Task: estimate the HSE06@PBE result for CdZnSSe (P3m1, #156).
Answer: theoretical band gap 2.01 eV
As measured, Cd0.5Zn0.5S0.5Se0.5 (wurtzite, P63mc) has a band gap of 2.45 eV (film, 300 K, optical transmission).

Task: estimate the PBE+U result for Na2ScFeF7 (Imma, #74).
Answer: cell length a 7.467 angstrom, lattice parameter b 10.82 angstrom and c-axis lattice parameter 7.757 angstrom

Task: estimate the r²SCAN+D3(BJ)-ATM result for TiPt3SSe7 (Pm, #6) (remark: doubtful: it relaxed to a cell whose proportions differ from the given one's by over 8%).
Answer: volume 21.9 A^3/atom

Q: What does PBE give for Cd3SnS2Se2 (P3m1)?
A: The electron effective mass is 0.23 m_0.

Q: What does PBE give for In3PSb2 (P3m1, #156) (in the In3AsSb2 lattice)?
A: The density of states within about 0.2 eV of the Fermi energy is 0.065 states/eV per atom.

Task: estimate the MACE-MPA-0 (machine-learned potential) result for Ti2Nb3N5 (P-6m2, #187) (under biaxial strain of +0.8% in the (0001) plane).
Answer: strain energy per atom 2.948 meV atom⁻¹ and ⟨σ∥⟩ (tension positive) 5.560 GPa

Task: estimate the WC result for α-NaOH (Cmcm) (-1% uniaxial strain along [100]) (remark: doubtful).
Answer: hole conductivity effective mass (directional harmonic mean) 2.206 m_0

Q: What does rev-vdW-DF2 give for AlB3N3P (Imm2)?
A: The lowest zone-centre optic mode frequency (negative when imaginary) is -147.2 cm⁻¹.

Q: What does PBE+D3(BJ) give for Cu2CdSiSe4 (I-4, #82)?
A: The electron effective mass is 0.06 m_0.

Q: What does PBE give for Nb2MoN3 (P-6m2) (remark: doubtful: it includes the strain energy of another functional's geometry)?
A: The formation energy is -0.79 eV atom⁻¹.

Q: What does LAK give for In3NSb2 (I-4m2)?
A: The density of states within about 0.2 eV of the Fermi energy is 0.220 states/eV per atom.

Q: What does PBE+D3(BJ) give for GaAlO3 (R-3, #148) (under 4 GPa)?
A: The theoretical band gap is 3.94 eV.
Measurements on GaAlO3 (alloy, R-3c) find a band gap of 6.45 eV (film, XPS energy-loss onset).